DFT results

| Compound | Space group | Case | Theory | Remark | Result | experiment |
|---|---|---|---|---|---|---|
| cubic Mo4GaTe4Se4 | F-43m, #216 | - | DFT (PBEsol) | - | average volume per atom 23 Å^3/atom | volume = 23.03 Å³/atom (diffraction) |
| orthorhombic PbSi3 | Pmmn, #59 | constrained to the SnSi3 lattice | SCAN+rVV10 | - | calculated band gap Eg 0.0 eV | - |
| orthorhombic Mn3Co5 | Pmm2, #25 | under biaxial strain of +1.5% in the (001) plane | PET-OMat-S (machine-learned potential) | - | ΔE vs. the undeformed cell 3.508 meV per atom; average in-plane stress (σxx + σyy)/2 (tensile > 0) 3.211 GPa | - |
| cubic Fe4PtPd | F-43m, #216 | - | DFT (LDA) | - | average volume per atom 12 Å^3/atom | - |
| tetragonal Ca2AlGaN2 | P4mm, #99 | - | DFT (LDA) | - | average volume per atom 15 Å^3/atom | - |
| triclinic C6Al2Cl10N2S4 | P-1, #2 | uniaxial strain ∥ [001]: -1% | r²SCAN+D3(BJ) | - | average volume per atom 22 Å^3/atom | unstrained C6Al2Cl10N2S4 (P-1): volume = 22.63 Å³/atom (293 K, diffraction) |
| hexagonal TaFeAs | P-62m, #189 | - | hybrid DFT (HSE06) | doubtful: it relaxed to a cell whose proportions differ from the given one's by over 8% | transverse elastic wave velocity in the polycrystal 2.122 km s⁻¹; elastic Debye temperature θD 290.9 K | - |
| cubic Zr4Rh4Sb3As | P-43m, #215 | - | DFT (PBEsol) | - | bulk modulus K 154 GPa | - |
| tetragonal K2NaLaF6 | I4/m, #87 | under biaxial strain of -1.5% in the (001) plane | vdW-DF3-opt1 | - | calculated smallest direct gap 6.224 eV | - |
| stannite Ag2ZnSiSe4 | - | under biaxial strain of -0.5% in the (001) plane | SCAN | - | calculated smallest direct gap 0.842 eV | - |
| trigonal Hf2Ni3CuGa2 | P3m1, #156 | uniaxial ε_[0001] = +1.5%, ε⊥ = 0 | PET-OMat-S (machine-learned potential) | - | ΔE vs. the undeformed cell 2.327 meV per atom; uniaxial stress (+ tensile, − compressive) 3.341 GPa | - |
| orthorhombic ScCuHf2N4 | Cmcm, #63 | - | PET-OMat-S (machine-learned potential) | - | formation energy from the elements -1.3 eV atom⁻¹ | - |